Simulation summary

* Y2MgO4 (#74): GGA-PBEsol modulus of rigidity (Hill average) 39.49 GPa, Hill-averaged Young's modulus 107.7 GPa, Poisson's ratio (Hill) 0.364, longitudinal wave speed c_L in a polycrystal 6.354 km/s, isotropic aggregate V_S 2.940 km/s
* Al4Cu2PtIr (#156): SOGGA average volume per atom 14 Å³/atom
* HgRbTlTe (#216): SevenNet-0+D3(BJ) (machine-learned potential) lowest Γ-point phonon frequency excluding acoustic modes (imaginary reported as negative) 38.36 1/cm
* KLiSe (P4/nmm), at 4.5 GPa: GGA-PBEsol change in cell volume -12.04 %
* YLaLiNaTe4 (#10): PET-MAD-S 1.6 (machine-learned potential) average volume per atom 31 Å³/atom
* diindium pentatelluride (In2Te5) (#12): r²SCAN+D3(BJ) smallest first-neighbour distance of tellurium 2.741 Å, longest Te–X distance (X = first-shell neighbor) 3.043 Å
* Ga2CdBa2O6 (#12): r²SCAN+D3(BJ)-ATM average volume per atom 16 Å³/atom
* silver aluminium sulfide (AgAlS2) (#115): PET-OMat-S (machine-learned potential) average volume per atom 22 Å³/atom; vs expt.: AgAlS2 (P3m1): volume = 18.14 Å³/atom (diffraction)
* Be2SnGeBi2As2 (#5): r²SCAN+rVV10 (remark: doubtful: it includes the strain energy of another functional's geometry) formation energy 0.0 eV/atom
* CuPdP (F-43m): HSE06 hybrid DFT electronic density of states near the Fermi level (within about 0.2 eV) 0.396 states/eV per atom, Fermi velocity averaged over the Fermi surface 9.786 10⁵ m/s
* Al5AsSb4 (#160), P = 1 GPa: GGA-PBEsol (remark: without LO-TO splitting) highest optical phonon frequency at Γ 359 1/cm
* Al2PdCuSc2 (#12): HISS average volume per atom 17 Å³/atom
* KCsAsH (#156): GGA-PBEsol (remark: without LO-TO splitting) highest optical phonon frequency at Γ 1873 1/cm
* Cu2HgSnSe2Te2 (Fmm2), -0.5% uniaxial strain along [010]: SevenNet-0 (machine-learned potential) average volume per atom 28 Å³/atom
* TlLaSTe (#160): WC computed E_gap 1.5 eV
* α-ruthenium tetraphosphide (#14): GGA-PBEsol θ_D from the mean sound velocity 624.1 K
* In3P2Sb (#119), P = 2 GPa: r2SCAN meta-GGA a 4.286 Å, cell length c 18.14 Å, crystal density 5.266 g cm⁻³, average nearest-neighbour interatomic distance 2.593 Å, smallest first-neighbour distance of indium 2.561 Å, longest In–X distance (X = first-shell neighbor) 2.751 Å
* ZnPd3 (#221), -1.5% (001) biaxial strain: HSE12 electronic density of states near the Fermi level (within about 0.2 eV) 0.631 states/eV per atom, Fermi velocity averaged over the Fermi surface 5.052 10⁵ m/s, ΔE vs. the undeformed cell -3.781 meV per atom, mean biaxial stress (tension positive) 0.650 GPa
* Sn2Pb2Se3Te (#47): HSE06 hybrid DFT computed E_gap 0.0 eV
* stannite-type HgCu2SiTe4, (110) in-plane biaxial strain of +3%, no out-of-plane cell relaxation: GGA-PBEsol ΔE vs. the undeformed cell 18.27 meV per atom, mean biaxial stress (tension positive) 3.351 GPa
* Cd2Mg2Se2TeS (#1): r2SCAN meta-GGA electron effective mass 0.19 m₀
* L21 Co2TiSi: AM05 computed E_gap 0.0 eV
* Y2PS (C2/m): GGA-PBEsol electronic density of states near the Fermi level (within about 0.4 eV) 0.324 states/eV per atom, highest Gamma-point phonon wavenumber of the calculated cell 325.1 1/cm
* disodium tellurate (Na2TeO4) (#121): r²SCAN+D3(BJ)-ATM electron effective mass 0.64 m₀
* Mg3GeSe4 (#121): DD-r²SCANH computed E_gap 2.2 eV
* BiAg2LiCl6 (#146): HSE06 hybrid DFT computed E_gap 4.3 eV
* AlBP2 (#26): SOGGA11-X computed E_gap 2.8 eV
* GaAl4N5 (I-4): GGA-PBEsol C33 283.5 GPa, C44 172.1 GPa, Poisson's ratio (Hill) 0.255, theoretical Vickers hardness (H_v, empirical model) 17.48 GPa, longitudinal wave speed c_L in a polycrystal 9.553 km/s, isotropic aggregate V_S 5.476 km/s
* SnSi4C (#8): r2SCAN meta-GGA a 6.494 Å, length of lattice vector b 3.750 Å, cell length c 9.248 Å, crystal density 3.584 g cm⁻³, average nearest-neighbour interatomic distance 2.172 Å, average distance between each C atom and its closest neighbour 1.897 Å
* RhLiAg2H6 (#164): optB88-vdW θ_D from the mean sound velocity 184.5 K
* Sn2CdPbSe4 (#10), +0.8% (001) biaxial strain: r2SCAN meta-GGA ΔE vs. the undeformed cell 0.804 meV per atom, mean biaxial stress (tension positive) 0.598 GPa
* Al3As2Sb (#157): GGA-PBEsol lowest Γ-point phonon frequency excluding acoustic modes (imaginary reported as negative) 56.96 1/cm